## MnNbBaSb2 in I-4m2
optB88-vdW results
N(E) within ~0.2 eV of EF: 0.555 states/eV per atom
spin polarisation near the Fermi level: -30.18 %
largest local magnetic moment (spin contribution): 3.015 Bohr magnetons

## AuSe3 in P4/mmm
PBE results
theoretical band gap: 0.00 eV

## CoSi2 in P-3m1, under 4 GPa
r²SCAN results
N(E) within ~0.2 eV of EF: 0.486 states/eV per atom
Fermi-surface average of vF: 4.782 10⁵ m/s

## orthorhombic MgGeN2, -2% biaxial strain parallel to (001)
PBE+D3(BJ) results
theoretical direct band gap: 2.807 eV
measured: MgGeN2 (Pna21): band gap = 4.28 eV (film, optical transmittance)